rhombohedral ordered Cd₀.₅Zn₀.₅S₀.₅Se₀.₅ [R3m] | PBEsol | lattice parameter a 4.048 Å | lattice parameter c 19.88 Å
HfGe3O8 [Cmmm], N substituting for O (site 1 of 3), 6.25% N | PBEsol | net μ_spin per cell 1 μB | largest single-site spin moment (m_max) 0.659 μB
BaLaGaO4 [I4mm], (100) surface, 4.0 Å film | PBE | ionization energy 4.27 eV
hexagonal ordered Hf₀.₅Zr₀.₅N [P6̄m2] | r2SCAN | lattice parameter a 3.159 Å | lattice parameter c 5.454 Å
orthorhombic NbTiO₄ [Imm2] | PBEsol (remark: doubtful) | D(E) averaged from about 0.4 eV below to about 0.4 eV above E_F 0.516 states/eV per atom
galena (lead sulfide) | r²SCAN+rVV10 | V/N 26.3 A^3/atom [measured: volume = 25.91 Å³/atom (150 K, diffraction)]
orthorhombic VTiO₄ (100) surface [Cmmm], 6.5-Å-thick slab | PBE | average nearest-neighbor distance 1.834 Å | film thickness measured between the outermost atomic centers 6.099 Å | minimum distance between any two atoms 1.740 Å
trigonal NiLiSSe [P3m1] | PBE (remark: doubtful: it includes the strain energy of another functional's geometry) | formation energy per atom -0.59 eV atom⁻¹
orthorhombic ZnGeN2 [Pna21], (010) surface, 9.7 Å film | PBEsol | ionization energy 6.05 eV
trigonal WNbS₃Se [P3m1], neutral S vacancy (site 3 of 3), 24-atom supercell | PBE+D3(BJ) | average displacement of first-nearest-neighbor atoms away from the defect site -0.044 Å | maximum host-atom displacement 0.048 Å
wurtzite gallium nitride (101̄0) surface, 13.8-Å-thick slab | SevenNet-l3i5 (machine-learned potential) | surface energy γ 1.53 J m-2
gold(I) bromide, sheet | HSE06 | ionization energy 5.91 eV
α-SnSe [Pnma], sheet, 4 layers | revTPSS | electron affinity (EA) 3.67 eV [measured: SnSe (orthorhombic (GeS-type, Pnma)): electron affinity = 4.03 eV ((100) face, photoemission plus optical absorption)]
WTeSe [Pm] | r2SCAN (remark: doubtful: it includes the strain energy of another functional's geometry) | formation energy per atom -0.32 eV atom⁻¹
Ir9Ag2Cu [Pm] | PBE (remark: doubtful: it includes the strain energy of another functional's geometry) | formation energy per atom 0.20 eV atom⁻¹
BaMn2P2, (101) film, about 7 Å thick | RPBE | WF 3.75 eV
NiAs-type CuSn, neutral Sn on the Cu site, 32-atom supercell | r2SCAN | average displacement of first-nearest-neighbor atoms away from the defect site 0.178 Å | maximum host-atom displacement 0.220 Å
monoclinic ordered Sn₀.₅Ge₀.₂₅Si₀.₂₅O₂ [C2/m], neutral Si on the Sn site, 36-atom supercell | HSE06@PBE | theoretical maximum gap around the Fermi energy 2.723 eV | theoretical E_LUMO − E_HOMO 2.723 eV
tetragonal ordered Al₀.₂Sc₀.₈N [I4/m] | PET-OMat-S (machine-learned potential) | V/N 11.0 A^3/atom
trigonal In₃PSb₂ [P3m1] | PBE | D(E) averaged from about 0.2 eV below to about 0.2 eV above E_F 0.061 states/eV per atom
zinc-blende ZnS [F-43m], (110) surface, 5.7 Å film | PBE (remark: doubtful: it includes the strain energy of another functional's geometry) | surface energy γ 0.44 J m-2
monoclinic ordered Cs₀.₅K₀.₅Cl [P2₁/m], neutral Cl vacancy (7-fold site), 32-atom supercell | PBE+D3(BJ) (remark: doubtful: the moment doesn't fit the electron count, so bands are partly filled on this k-mesh) | theoretical maximum gap around the Fermi energy 4.016 eV | theoretical E_LUMO − E_HOMO 0.000 eV
Mo3WS4Se4 [R3m] | rVV10 (remark: doubtful: it includes the strain energy of another functional's geometry) | formation energy per atom -0.73 eV atom⁻¹
tetragonal SrC2 [I4/mmm], La substituting for Sr, 1 in 8 | r²SCAN+rVV10 | substitution energy E_sub -0.32 eV
Cd4SeS3 [Pm-3m] | MACE-MPA-0 (machine-learned potential) | Debye temperature derived from elastic moduli 268.0 K
TiWSi4 [Amm2], (010) surface, 6.7 Å film | r2SCAN | WF 4.69 eV
trigonal Zn₂CaSb₂ [P3̄m1] | PBE | formation energy per atom -0.45 eV atom⁻¹
Janus SnSSe [P3m1], sheet, number of layers: 4 | HSE06@PBE (remark: doubtful) | ionization energy 5.92 eV
monoclinic Sn₃HfGe₂Si₂O₁₆ [C2] | SevenNet-l3i5 (machine-learned potential) | V/N 10.4 A^3/atom
orthorhombic MoW₂ (001) surface [Fmmm], 13.4-Å-thick slab | PBEsol | WF 4.89 eV
LiAg3 [P63/mmc], (10-11) surface, 10.1 Å film | r2SCAN | electronic density of states at the Fermi level N(E_F) 0.256 states/eV per atom
rhombohedral ordered Cd₀.₅Zn₀.₅S [R3m], neutral Cd self-interstitial, 28-atom supercell | PBEsol | maximum host-atom displacement 2.841 Å